First-principles data

| crystal | symmetry | case | functional | remark | result | measured |
|---|---|---|---|---|---|---|
| rhombohedral BiFeO₃ | R3c, No. 161 | - | HSE06 hybrid DFT | - | a-axis length 5.577 angstrom; lattice constant c 13.98 angstrom; density 8.276 g/cc; mean nearest-neighbor separation 2.002 angstrom; longest O–neighbour distance in the first coordination sphere 2.552 angstrom | a = 5.564, c = 13.835 Å (296 K, diffraction), density = 8.37 g/cm³ |
| MnV₂S₄ | P1̄, No. 2 | - | HSE06 hybrid DFT | not the ground state | computed band-gap energy 0.00 eV | - |
| ordered MgS₀.₂₅Te₀.₇₅ | Cm, No. 8 | (001) biaxial strain, ε_∥ = +2%, ε_⊥ = 0 | r2SCAN meta-GGA | - | strain energy 6.852 meV per atom; mean in-plane stress σ_∥ (positive = tensile) 1.722 GPa | - |
| RbAg₂Cl₃ | Immm, No. 71 | - | GGA-PBEsol | - | computed band-gap energy 1.29 eV | - |
| L10 NbIr | - | -1.5% [100] uniaxial strain | HSE06 hybrid DFT | without LO-TO splitting | ω_max(Γ) 213 1/cm | - |
| LiSn₂I₅ | C2, No. 5 | -1% [100] uniaxial strain | HSE12s+SOC | - | computed band-gap energy 1.52 eV | - |
| BaAlCuAs₂ | I4̄m2, No. 119 | - | PET-OMAD-S (machine-learned potential) | - | lowest ω_opt(Γ) (< 0 if imaginary) 61.94 1/cm | - |
| half-Heusler HfIrAs | - | - | r2SCAN+D3(BJ) | - | computed band-gap energy 0.00 eV | - |